First-principles data

- K2Mn4S5 in C2/m, monoclinic: DFT (r2SCAN) atomic volume 25 Å3/atom
- CsCuCd3Te4 in C222, orthorhombic: r2SCAN+rVV10 net magnetization 0.0 μ_B/atom
- ScNi in Pnma: DFT (r2SCAN) ρ_calc 5.28 g/cc, formation energy with respect to competing phases 20 meV/atom, crystal binding energy relative to isolated atoms 4.79 eV/atom, density of states at the Fermi level 0.69 per eV per atom
- Cs4RbAu5 in I4/m: DFT-PBE atomic volume 50 Å3/atom
- NaLiS in P4/nmm, tetragonal: DFT-PBE atomic volume 18 Å3/atom
- Ta3NbB4S2 in P3m1, trigonal: r2SCAN+rVV10 atomic volume 13 Å3/atom
- Ga5Al(BO3)6 in P-1, triclinic: G₀W₀@r2SCAN, before the exciton calculated G0W0 band gap without excitonic effects 7.60 eV
- LiFeNi2Sb2 in I-42d, tetragonal: DFT (r2SCAN) formation energy -0.3 eV/atom
- BaLa2O4 in P63/mmc, hexagonal: hybrid DFT (HSE06) calculated energy gap 4.7 eV
- Cs3MoF6 in P21/c, monoclinic: DFT-PBE largest atom-resolved magnetic moment 1.71 Bohr magnetons, μ_0M_s 0.00 T, energy of the lowest non-ferromagnetic order relative to the ferromagnetic state 0.0 meV per magnetic atom
- beta-aluminum hydride: DFT (r2SCAN) H2 release energy 0.16 eV per molecule, mass loss as H2 in the first decomposition step 10.08 %
- Sr(NO2)2 in P-1: hybrid DFT (HSE06) calculated minimum direct band gap 4.55 eV, ρ_calc 2.44 g/cc, formation energy with respect to competing phases 152 meV/atom [experimental value: Sr(NO2)2 (phase not stated): density = 2.8 g/cm³ (298 K)]
- copper metaphosphate in I4122, tetragonal: DFT-PBE atomic volume 28 Å3/atom [experimental value: CuP2O6 (C2/c): volume = 11.86 Å³/atom (diffraction)]
- Lu2Ni9Zn8 in R-3m: DFT (r2SCAN) net magnetization 0.0 μ_B/atom
- strontium zinc tantalate in P-3m1, trigonal: DFT (r2SCAN) ρ_calc 7.13 g/cc, formation energy with respect to competing phases -11 meV/atom, crystal binding energy relative to isolated atoms 6.32 eV/atom
- TcSBr in I-4m2, tetragonal: r2SCAN+rVV10 ρ_calc 5.65 g/cc, formation energy with respect to competing phases 135 meV/atom, crystal binding energy relative to isolated atoms 4.28 eV/atom
- Cs3EuBr3Cl2 in Pc, monoclinic: DFT-PBE atomic volume 53 Å3/atom
- TmPdZn in Pnma, orthorhombic: DFT (r2SCAN) (remark: 4f moments left out) net magnetization 0.0 μ_B/atom
- Cs2BiCl5 in C2/m: r2SCAN+rVV10 ρ_calc 4.03 g/cc, crystal binding energy relative to isolated atoms 3.20 eV/atom
- lanthanum oxyfluoride in P-62m, hexagonal: DFT (r2SCAN) atomic volume 15 Å3/atom [experimental value: LaOF (R-3m): volume = 15.96 Å³/atom (diffraction)]
- Ta4NbWTe4 in C2/m, monoclinic: the learned potential PET-MAD, at its own relaxed structure and not DFT's equilibrium volume predicted by a machine-learned interatomic potential 23.11 Å3/atom, formation energy ΔE_f with structures relaxed and evaluated by a machine-learned interatomic potential -0.286 eV/atom, formation energy with respect to competing phases, with relaxations and energies from the same ML interatomic potential 54 meV/atom
- KBeP in P63/mmc, hexagonal: DFT (r2SCAN) calculated energy gap 1.4 eV
- BaHgTl in P63/mmc: DFT (r2SCAN) shear modulus 17 GPa, elastic modulus (E) 43 GPa
- RbLuTe2 in P63/mmc: hybrid DFT (HSE06) calculated energy gap 2.1 eV
- CsNa2Sb in Fm-3m, cubic: r2SCAN+rVV10 ρ_calc 3.90 g/cc, formation energy with respect to competing phases 38 meV/atom, crystal binding energy relative to isolated atoms 1.99 eV/atom
- YAgOSe in P4/nmm: DFT (r2SCAN) atomic volume 18 Å3/atom
- magnesium thioaluminate in Pc, monoclinic: r2SCAN+rVV10 atomic volume 22 Å3/atom [experimental value: MgAl2S4 (Pnma): volume = 19.10 Å³/atom (diffraction)]
- monoclinic yttrium oxytungstate: r2SCANh calculated energy gap 4.7 eV
- Pt2CrO6 in Pm: r2SCAN+U net magnetization 0.2 μ_B/atom
- CsCu3S2 in P-3m1, trigonal: r2SCAN+rVV10 atomic volume 26 Å3/atom
- vanadium dioxide in Pca21, orthorhombic: PBE+U net magnetization 0.3 μ_B/atom
- Fe3CrO6 in R3, rhombohedral, transition: Curie: r2SCAN linear response linear-response Curie–Weiss temperature Θ_CW -945 K, spin-wave bandwidth (linear response) 134 meV, spin-wave stiffness D from linear response 1901 meV Å²